DFT results

crystal; space group; system; theory; remark; result; experiment
tetragonal AlHg2AuS4; #121; -; DFT-HSE06; -; computed band gap 0.9 eV; -
monoclinic H4CuO2Br2; #12; -; AM05+U+SOC; "not the ground state; doubtful"; hole mass (harmonic mean over directions) 1.569 m_e; -
cubic Sn3GaAu4Mg4; #215; on the lattice of Mg4Au4Al3Ga; MACE-MPA-0 (machine-learned potential); without LO-TO splitting; highest zone-center phonon frequency 259 cm-1; -
orthorhombic Mo2ZrTaP4; #25; -; DFT (LDA); -; formation energy -1.0 eV/atom; -
rhombohedral ScRb3Br6; #148; -; SevenNet-0 (machine-learned potential); -; "shear modulus (Hill average) 4.91 GPa; Young's modulus (Hill average) 13.21 GPa; elastic constant C11 19.95 GPa; elastic constant C12 11.96 GPa; elastic constant C13 9.48 GPa; elastic constant C33 26.08 GPa"; -
PtCd2; Cmcm; -; DFT-PBEsol; without LO-TO splitting; highest zone-center phonon frequency 171 cm-1; -
trigonal Mn2SrSb2; #164; -; DFT-PBEsol; "not the ground state; without LO-TO splitting"; highest zone-center phonon frequency 241 cm-1; -
rhombohedral CdY; #166; -; DFT (LDA); -; density of states within about 0.4 eV of the Fermi level 0.963 states/eV per atom; -
Rb2BeO2; Ibam; -; r2SCANh; -; volume 17 Å³/atom; -
Li2O; Fm-3m; +2.25% shear strain between [001] and [110]; r2SCAN+D3(BJ); -; "lowest optical phonon at the zone centre (negative if imaginary) 466.0 cm⁻¹; mean electronic relative permittivity 2.732; long-wavelength refractive index (mean over directions) 1.653"; unstrained Li2O (Fm-3m): electronic permittivity 2.68 (infrared reflectivity), refractive index 1.644 (at 589.3 nm, 293 K)
SnGe2Si5; Pmm2; -3.6% biaxial strain in the (100) plane; DFT-PBEsol; -; volume 21 Å³/atom; -
Lu2ScF9; R-3; -; PET-MAD-S 1.6 (machine-learned potential); -; "transverse speed of sound in a polycrystal 2.726 km/s; elastic Debye temperature 383.8 K"; -
Mg2GaPN4; Pmn21; -; TM; doubtful: the cell isn't fully relaxed; volume 11 Å³/atom; -
Ca2TaNO3; Cmcm; -; DFT-PBEsol; -; bulk modulus 143 GPa; -
orthorhombic Ti2HfN2; #71; at 2.5 GPa; DFT-r2SCAN; -; "lattice constant a 3.104 Å; lattice constant b 4.095 Å; lattice constant c 9.565 Å; density 8.255 g/cm³; mean distance to the nearest neighbour 2.090 Å; shortest distance from Ti to its first shell of neighbours 2.059 Å"; -
cubic ZrMg6O8; #225; -; G0W0+BSE; -; "binding energy of the lowest direct exciton 1.843 eV; energy of the lowest bright exciton 5.756 eV; refractive index at 589 nm with excitons 1.787"; -
orthorhombic Zn2MgS2Se; #44; -; GLLB-SC; -; hole mass (harmonic mean over directions) 0.527 m_e; -
LaCu5F8; I-4m2; -; r2SCANh+SOC; -; computed smallest direct gap 2.232 eV; -
rhombohedral TlCsO2; #166; -2.25% biaxial strain in the (0001) plane, other dimensions held; DFT (LDA); -; computed band gap 1.4 eV; -
rhombohedral Zn3CdMgS5; #160; +2% biaxial strain in the (0001) plane; DFT-HSE06; -; computed smallest direct gap 2.880 eV; -
trigonal Sn2GeSi9; #156; +1.2% uniaxial strain along [0001]; DFT-r2SCAN; without LO-TO splitting; highest zone-center phonon frequency 471 cm-1; -
monoclinic PS2; #4; -; rVV10; -; highest zone-centre vibration of the computed cell 463.3 cm⁻¹; -
delta′-NbN; #194; -; DFT (LDA); -; volume 10 Å³/atom; volume 10.55 Å³/atom (diffraction)
orthorhombic TiSrSi2O7; #63; +1.5% uniaxial strain along [001], other dimensions held; rigid-ion Morse (force field); -; "energy relative to the unstrained cell 2.710 meV/atom; uniaxial stress, positive in tension 4.641 GPa"; -